- rocksalt scandium monophosphide: r2SCAN volume 19 Å3/atom [experimental value: volume = 18.74 Å³/atom (diffraction)]
- AgTe₂Y (Pnma, orthorhombic): r2SCAN+rVV10 magnetization M 0.0 Bohr magnetons per atom